Compound & Symmetry & Case & Method & Remark & Result & experiment \\
\hline
HfTiGe2Si2 & F222 & (110) surface, 4.4 Å film & PBEsol & doubtful: it includes the strain energy of another functional's geometry & surface energy σ 1.4 J/m^2 & - \\
SnSi$_5$C$_4$Ge$_2$ & P1, triclinic & neutral interstitial Si, 24-atom supercell & rev-vdW-DF2 & - & N(E) within ~0.4 eV of E$_F$ 0.152 states/eV per atom & - \\
C54 TiSi$_2$ & Fddd, orthorhombic & - & PBE & - & V/N 14 Å^3/atom & volume = 14.14 Å³/atom (diffraction) \\
Cd$_2$ZnS$_2$Se (11-20) & P3m1, trigonal & 8.3 Å slab & LDA & - & E$_{vac}$ − E$_{VBM}$ 6.1 eV & - \\
Ge$_2$Si$_3$ (001) & C2/m, monoclinic & 5.3 Å thick hydrogen-passivated film & PBEsol & - & surface energy γ relative to the bulk crystal and gas-phase H$_2$ 0.391 J/m^2 & - \\
Y$_3$In$_2$Ga$_2$AlN$_8$ & C222, orthorhombic & - & PBEsol & - & calculated density 6.604 g/cm3; average distance from each atom to its closest neighbor 2.160 angstrom; length of lattice vector a 6.579 angstrom; unit-cell parameter b 8.921 angstrom; cell length c 6.639 angstrom; mean interatomic distance between indium and its 6 nearest neighbouring atoms 2.291 angstrom & - \\
SnGe & Imm2, orthorhombic & - & r²SCAN & - & N(E) within ~0.4 eV of E$_F$ 0.086 states/eV per atom & - \\
LiCoAs (001) & P4/nmm, tetragonal & 6.1 Å slab & PBEsol & - & electron work function 3.0 eV & - \\
MnFePtCo & P4mm & (110) surface, 8.0 Å film & PET-OMat-S (machine-learned potential) & - & surface energy σ 2.0 J/m^2 & - \\
SrZrO3 & Pnma & (001) surface, 11.5 Å film & PBE & - & calculated direct band gap 3.745 eV & - \\
InAlSb$_2$ & R3m, rhombohedral & - & HSE06@PBE & - & calculated width of the largest electronic gap close to E$_F$ 0.892 eV; calculated E$_{LUMO}$ − E$_{HOMO}$ 0.892 eV & - \\
In$_2$Sb$_2$SeTe$_5$ & P1, triclinic & - & PET-OMat-S+D3(BJ) (machine-learned potential) & - & V/N 30 Å^3/atom & - \\
InAlP$_2$ (100) & P-4m2, tetragonal & 18.0 Å slab & PBEsol & - & surface energy σ 0.8 J/m^2 & - \\
Mo2Se3Te & Cm & sheet, 2 layers & PBE+D3(BJ) & doubtful & E$_{vac}$ − E$_{VBM}$ 4.5 eV & - \\
PtPdSe4 & P21/c & (010) surface, 8.9 Å film & PBE & - & conduction band minimum below the vacuum level 4.4 eV & - \\
HfZrO4 & P21 & - & r²SCAN & - & m$_e$* 1.45 m0 & - \\
CdI2-type MgI2 & P-3m1 & sheet, 3 layers & PBE+D3(BJ) & - & m$_e$* 0.40 m0 & - \\
InSbSTe2 & R3m & sheet, 1 layer & PBE+D3(BJ) & doubtful & conduction band minimum below the vacuum level 4.8 eV & - \\
InSbTe$_3$ & R3m, rhombohedral & two-dimensional crystal, 3 ML & PBE+D3(BJ) & doubtful & N(E) within ~0.2 eV of E$_F$ 0.149 states/eV per atom & - \\
InSb3Se2Te4 & Pm & - & PBE+D3(BJ) & - & V/N 29 Å^3/atom & - \\
A15 V$_3$Ge & Pm-3n, cubic & substitutional Ga impurity at the Ge site, 1 out of 8 & r²SCAN & - & ΔE$_{sub}$ 0.7 eV & - \\
BaAg$_2$GeSe$_4$ & I222, orthorhombic & - & PBEsol & - & V/N 26 Å^3/atom & volume = 26.44 Å³/atom (diffraction) \\
Ge$_2$Sb$_2$Te$_5$ & Cm, monoclinic & - & PBEsol & - & V/N 30 Å^3/atom & - \\
MgHgSeTe (11-20) & R3m, rhombohedral & 4.4 Å slab & PBEsol & - & E$_{vac}$ − E$_{VBM}$ 5.6 eV & - \\
FeNiB$_2$ & I-4m2, tetragonal & - & PBE & - & N(E) within ~0.2 eV of E$_F$ 0.593 states/eV per atom; degree of spin polarisation around E$_F$ -36.73 %; largest local magnetic moment (spin contribution) 1.099 μ_B & - \\
Zr3TaSe8 & P2/m & - & PBE+D3(BJ) & - & length of lattice vector a 6.043 angstrom; unit-cell parameter b 3.644 angstrom; cell length c 12.65 angstrom; calculated density 6.476 g/cm3; average distance from each atom to its closest neighbor 2.641 angstrom; β (conventional cell) 90.02 deg & - \\
Ga$_3$BP$_4$ & R3m, rhombohedral & - & LAK & doubtful: it includes the strain energy of another functional's geometry & E$_f$ -0.4 eV atom⁻¹ & - \\
ceria (CeO$_2$) & - & - & HSEsol & - & calculated direct band gap 3.589 eV & smallest direct gap = 3.27 eV (cubic fluorite, powder, UV-vis absorption) \\
Sc$_2$GaN$_3$ (10-10) & P-3m1, trigonal & 5.4 Å slab & PBEsol & - & calculated band gap 2.0 eV & - \\
Be$_3$ZnSTeSe$_2$ & Cm, monoclinic & - & PBE & - & E$_f$ -0.7 eV atom⁻¹ & - \\
SnSi$_2$Ge$_3$ & P3m1, trigonal & neutral O interstitial, vs. pure elements, 24 atoms/cell & PBEsol & - & E$_f$ -2.3 eV & - \\
CdSiO3 & C2/m & - & HSE06@PBE & - & calculated band gap 2.2 eV & CdSiO3 (P21/c): band gap = 5.1 eV (powder, 10 K, synchrotron UV-VUV luminescence excitation edge) \\